DFT results

TPSS gives MgCl2 (Pmma) a calculated smallest direct gap of 4.736 eV. Experimentally, MgCl2 (R-3m) has a band gap of 7.5 eV (estimated from Cl K X-ray emission and absorption spectra).

HSEsol predicts that a (11-20)-oriented surface of Al1 As1 In1 Sb1 (P3m1, trigonal) (13.0 Å film) has a calculated smallest direct gap of 1.390 eV.

DFT-PBE predicts that a (100)-oriented surface of Ge2 Si1 (Pmn21, orthorhombic) (8.0 Å film, hydrogen-capped) has a calculated smallest direct gap of 1.250 eV.

HSE06@PBE gives a (100)-oriented surface of Hf1 O4 Zr1 (Pmmn, orthorhombic) (5.4 Å film) a calculated smallest direct gap of 4.318 eV.

r2SCAN+D3(BJ) predicts that a (100)-oriented surface of Cd2 S1 Se2 Zn1 (I-4m2, tetragonal) (10.5 Å film) has a calculated smallest direct gap of 1.839 eV.

HSE06@PBE predicts that trirutile-type MgTa2O6 has a calculated smallest direct gap of 4.800 eV. In the lab, it shows a band gap of 4.28 eV (absorption edge in optical transmission).

HSE06@PBE predicts that a (010)-oriented surface of Be1 S2 Te1 Zn2 (Imm2, orthorhombic) (5.9 Å film) has a calculated smallest direct gap of 2.455 eV.

HSE06@PBE predicts that Ge1 Se2 (I-42d, tetragonal) has a calculated smallest direct gap of 2.485 eV. Measurements on Ge1 Se2 (P21/c) find a band gap of 2.5 eV (crystalline).

HSE03 predicts that a (11-20)-oriented surface of N2 Si1 Zn1 (R3m, rhombohedral) (9.2 Å film) has a calculated smallest direct gap of 2.126 eV.

HSE06@PBE predicts that Ga1 In5 Se6 (Cm, monoclinic) has a calculated smallest direct gap of 0.919 eV.

DFT-r2SCAN gives rock-salt YN (Fm-3m, cubic) a calculated smallest direct gap of 1.004 eV. In experiments on it, the smallest direct gap is 1.45 eV (powder, optical absorption edge).

TPSS gives a (110)-oriented surface of α-CsCl (11.5 Å film) a calculated smallest direct gap of 4.702 eV. Experimentally, bulk CsCl (Pm-3m) has a band gap of 8.3 eV.